formula  space group  case  functional  result  observed
LuBiAl2O6  R3  +2.4% biaxial strain in the (0001) plane  GGA-PBE  cell length a 5.470 Å; c-axis lattice parameter 13.03 Å; D_calc 7.878 g/cm³; mean nearest-neighbour (NN) spacing 2.016 Å; smallest first-neighbour distance of aluminum 1.917 Å; largest Al–ligand distance in the first coordination shell 2.014 Å  -
BIBO (BiB3O6)  -  -  GGA-PBEsol  cell length a 7.018 Å; c-axis lattice parameter 6.565 Å; D_calc 4.834 g/cm³; mean nearest-neighbour (NN) spacing 1.452 Å; conventional-cell β 105.2 degrees; smallest first-neighbour distance of bismuth 2.132 Å  a = 7.12, b = 4.995, c = 6.508 Å (four-circle X-ray diffraction, on the paper's own axes), density = 5.033 g/cm³ (α, single crystal)
tetragonal rutile SnO2  -  (001) in-plane biaxial strain of +2%  GGA-PBE  cell length a 4.929 Å; c-axis lattice parameter 3.202 Å; D_calc 6.434 g/cm³; mean nearest-neighbour (NN) spacing 2.091 Å; smallest first-neighbour distance of tin 2.091 Å; largest Sn–ligand distance in the first coordination shell 2.141 Å  unstrained SnO2 (P42/mnm): a = 4.72, c = 3.18 Å (powder, room-temperature XRD); unstrained SnO2 (cassiterite, P42/mnm): density = 7 g/cm³ (synthetic)
GaAlAsSb  R3m  -  GGA-PBEsol  cell length a 4.171 Å; c-axis lattice parameter 20.48 Å; D_calc 4.736 g/cm³; mean nearest-neighbour (NN) spacing 2.508 Å; smallest first-neighbour distance of antimony 2.593 Å; largest Sb–ligand distance in the first coordination shell 2.669 Å  -